First-principles data

PET-OMat-S (machine-learned potential) run on Sn2CSi5 (space group Cmm2), at 2 GPa finished: cell volume per atom = 20.3 Å3/atom
PBE run on BaFe3NiC (space group P6/mmm, hexagonal) finished: cell volume per atom = 13.9 Å3/atom
rigid-ion Morse (force field) run on MgZn5O6 (space group P3m1, trigonal) finished: cell volume per atom = 11.7 Å3/atom
PBE run on Al2InGaO6 (space group P-6m2) finished: mass density = 4.962 g/cm³, mean nearest-neighbor separation = 1.992 Å, length of lattice vector a = 3.276 Å, lattice parameter c = 12.04 Å, average of the 6 shortest interatomic distances from the Al site = 2.087 Å
rev-vdW-DF2 run on ZrSSe (space group P3m1) finished: elastic constant C33 = 39.70 GPa, elastic constant C44 = 11.48 GPa
rev-vdW-DF2 run on PtGe3S2Se2 (space group Imm2, orthorhombic) finished: mean density of states in a window of roughly ±0.2 eV centred on E_F = 0.283 states/eV per atom
SevenNet-l3i5 (machine-learned potential) run on w-InN (remark: without LO-TO splitting) finished: maximum zone-center phonon frequency (no LO-TO splitting) = 554 cm^-1 [experiment: InN (F-43m): highest zone-centre phonon 457 cm⁻¹ (film, Raman scattering)]
RPBE run on WMoSe3Te, 2D slab, +0.75% uniaxial strain in its plane, at right angles to a shortest lattice vector (remark: doubtful) finished: ionisation energy = 5.16 eV
optB88-vdW run on 6R-TaS2 (space group R3m), started as R3m (form 2) (remark: doubtful: it includes the strain energy of another functional's geometry) finished: relative energy vs. the 2H polytype = 1.19 meV atom⁻¹
HSE06@PBE run on Cd5HgS3Se3 (space group Cm, monoclinic), +1% biaxial strain in the (001) plane finished: theoretical E_gap = 1.38 eV
HSE06@PBE run on Sn3ZnO4, sheet (remark: doubtful) finished: ionisation energy = 6.00 eV
SCAN run on cubic perovskite YAlO3 (remark: doubtful: it includes the strain energy of another functional's geometry) finished: ΔE_f = -3.64 eV/atom [experiment: YAlO3 (perovskite, Pnma): formation enthalpy -3.7589 eV/atom (298 K)]